Benchmark for C6H6AgN3O4 (P21/c)

Volume: expt.: 10.22 Å³/atom (298 K, diffraction) | calculated: r²SCAN+rVV10 9.78 Å³/atom